- SnCdPb2Te4 [Cmmm]: r2SCAN meta-GGA ΔH_f -0.40 eV atom⁻¹
- Fe5Sn [P4/mmm]: HSE06 hybrid DFT (remark: without LO-TO splitting) top zone-centre optical mode 254 cm⁻¹
- Ga2Si4O11 [P-1]: r²SCAN+D3(BJ) CBM effective mass 0.50 m0
- Na3Ba3Sb2Bi [P-62m]: PET-OMAD-S (machine-learned potential) atomic volume 34.6 A^3/atom
- C9H5N [P-1], +0.75% biaxial strain parallel to (001): AK13 theoretical bandgap 3.17 eV
- PdSrGe3 [I4mm]: DFT (PBEsol) ΔH_f -0.61 eV atom⁻¹
- C2Cl2FNS [P212121]: DFT-LDA (remark: doubtful: the differences between the cells may be largely numerical noise or rounding) CBM effective mass 3.11 m0
- ordered Ba0.5Sr0.5TiO3 [P4/mmm], +1.6% biaxial strain parallel to (001): DFT (PBEsol) strain energy per atom 6.534 meV/atom, average in-plane stress (tensile positive) 5.478 GPa
- barium metaniobate (BaNb2O6) [Pmma], +1.6% biaxial strain parallel to (010): TPSSh theoretical direct band gap 3.392 eV; vs expt.: unstrained BaNb2O6 (C2221): band gap = 3.84 eV (powder, diffuse reflectance)
- GaRbP [C2/m]: r2SCAN meta-GGA CBM effective mass 0.25 m0
- PbMg5SSe5 [R3], lattice fixed to that of Mg5HgSSe5: HSE06 hybrid DFT theoretical bandgap 2.29 eV
- Pb2TiSrO6 [F-43m]: r2SCAN meta-GGA atomic volume 13.6 A^3/atom
- BaLi4P2 [R-3m]: DFT (PBEsol) ΔH_f -0.81 eV atom⁻¹
- CoRhNi10 [I4/mmm]: PBEsol+DMFT highest long-lived on-site d-electron moment in the paramagnetic (PM) phase 1.132 μB, largest equal-time local magnetic moment of any d shell 1.730 μB, effective mass enhancement 2.245
- HgMg5S4Se2 [P3m1]: SevenNet-0 (machine-learned potential) elastic stiffness constant C44 13.99 GPa, Poisson's ratio (Hill) 0.353, polycrystalline P-wave velocity 4.509 km s⁻¹, shear sound speed (polycrystalline) 2.150 km s⁻¹, Debye characteristic temperature from elastic data 246.1 K
- CoHf4Zr [P4/mmm]: DFT (PBEsol) D(E) averaged from about 0.2 eV below to about 0.2 eV above E_F 1.028 states/eV per atom